{"compound": "Ca2Ti2MnO8", "space_group": "C2/m", "system": "+2% biaxial strain in the (001) plane", "method": "LDA", "magnetic moment per atom [μB per atom]": 0.23}
{"compound": "Fe2NiPd", "space_group": "P4/mmm", "method": "GGA-PBEsol", "remark": "doubtful", "magnetic moment per atom [μB per atom]": 1.68}
{"compound": "MnFePtNi", "space_group": "Pmmm", "method": "GGA-PBE", "magnetic moment per atom [μB per atom]": 1.79}
{"compound": "Fe3Pt2Re3", "space_group": "Amm2", "system": "ε_[001] = -4.5%, uniaxial", "method": "GGA-PBEsol", "magnetic moment per atom [μB per atom]": 0.40}
{"compound": "Hf2O8TiV", "space_group": "C2/m", "system": "under biaxial strain of -2.4% in the (001) plane", "method": "GGA-PBEsol", "magnetic moment per atom [μB per atom]": 0.08}
{"compound": "MnVO3", "space_group": "R-3", "system": "at 3 GPa", "method": "r²SCAN", "magnetic moment per atom [μB per atom]": 0.80}
{"compound": "TbRhSi3", "space_group": "I4mm", "system": "+1.5% biaxial strain in the (001) plane", "method": "GGA-PBEsol", "magnetic moment per atom [μB per atom]": 1.17}
{"compound": "CrMoO4", "space_group": "Cmmm", "method": "SCAN", "magnetic moment per atom [μB per atom]": 0.00}
{"compound": "CoMgO6Ti2", "space_group": "R3", "method": "GGA-PBE", "magnetic moment per atom [μB per atom]": 0.30}
{"compound": "MnO10V4", "space_group": "C2/m", "method": "r²SCAN", "magnetic moment per atom [μB per atom]": 0.47}
{"compound": "rutile-type cobalt(II) fluoride", "system": "under biaxial strain of -1.5% in the (001) plane", "method": "PBE+U", "magnetic moment per atom [μB per atom]": 0.00}
{"compound": "CoFe", "space_group": "I4_1/amd", "method": "GGA-PBE", "magnetic moment per atom [μB per atom]": 1.99, "experimental value": "CoFe (Pm-3m): saturation moment per atom 2.5 μB (0 K)"}
{"compound": "rutile-type manganese(II) fluoride", "system": "under biaxial strain of +3.6% in the (001) plane", "method": "LDA+U", "remark": "not the ground state", "magnetic moment per atom [μB per atom]": 1.67}
{"compound": "NiPd", "space_group": "P4/nmm", "method": "GGA-PBEsol", "magnetic moment per atom [μB per atom]": 0.50}
{"compound": "CuFeOTe", "space_group": "P4/nmm", "method": "rev-vdW-DF2", "magnetic moment per atom [μB per atom]": 0.87}
{"compound": "LaMnAu2", "space_group": "P4/mmm", "system": "+2% biaxial strain in the (001) plane, other dimensions held", "method": "GGA-PBEsol", "magnetic moment per atom [μB per atom]": 1.03}
{"compound": "RuTaO4", "space_group": "Cmmm", "system": "at 5 GPa", "method": "WC", "magnetic moment per atom [μB per atom]": 0.08}
{"compound": "MnVAsP", "space_group": "P3m1", "system": "at 1.5 GPa", "method": "GGA-PBEsol", "magnetic moment per atom [μB per atom]": 0.38}
{"compound": "O6ReScSr2", "space_group": "Fm-3m", "method": "GGA-PBEsol", "remark": "doubtful", "magnetic moment per atom [μB per atom]": 0.06}
{"compound": "PtS4V", "space_group": "P2/m", "system": "at 6 GPa", "method": "GGA-PBE", "magnetic moment per atom [μB per atom]": 0.19}
{"compound": "FeLa2O6Ti", "space_group": "P4/mmm", "method": "r²SCAN", "magnetic moment per atom [μB per atom]": 0.39}
{"compound": "AgF4Ni", "space_group": "P2_1/c", "method": "r²SCAN", "magnetic moment per atom [μB per atom]": 0.17}
{"compound": "MnO6PbTi2", "space_group": "P4/mmm", "method": "PBE+U", "magnetic moment per atom [μB per atom]": 0.50}
{"compound": "brucite-type CoH2O2", "system": "under biaxial strain of -1% in the (0001) plane", "method": "rev-vdW-DF2", "magnetic moment per atom [μB per atom]": 0.60}
{"compound": "MnBi2Se2Te2", "space_group": "R3m", "system": "+2% biaxial strain in the (0001) plane, other dimensions held", "method": "PBE+D3(BJ)", "magnetic moment per atom [μB per atom]": 0.71}
{"compound": "Mn3FePd3Ni", "space_group": "Imm2", "system": "-1.5% uniaxial strain along [100]", "method": "r²SCAN", "remark": "not the ground state", "magnetic moment per atom [μB per atom]": 2.12}
{"compound": "Ag4NiO3", "space_group": "C2/c", "method": "PBE+U", "magnetic moment per atom [μB per atom]": 0.00}
{"compound": "Ni2PdPt", "space_group": "P4mm", "system": "using the CoPtNi2 cell parameters", "method": "GGA-PBE", "magnetic moment per atom [μB per atom]": 0.44}
{"compound": "Mn2O7Pb3", "space_group": "I4/mmm", "method": "PBE+U", "magnetic moment per atom [μB per atom]": 0.51}
{"compound": "S4SnV", "space_group": "P-3m1", "system": "ε_[1-100] = +2%, uniaxial", "method": "PBE+D3(BJ)", "magnetic moment per atom [μB per atom]": 0.17}
{"compound": "Ga4Mn", "space_group": "Im-3m", "system": "under biaxial strain of +3.6% in the (001) plane", "method": "GGA-PBEsol", "magnetic moment per atom [μB per atom]": 0.00}
{"compound": "FePt", "space_group": "R-3m", "system": "under biaxial strain of -3% in the (0001) plane, other dimensions fixed", "method": "r²SCAN", "remark": "not the ground state", "magnetic moment per atom [μB per atom]": 0.00, "experimental value": "unstrained FePt (P4/mmm): saturation moment per atom 1.7 μB (magnetization)"}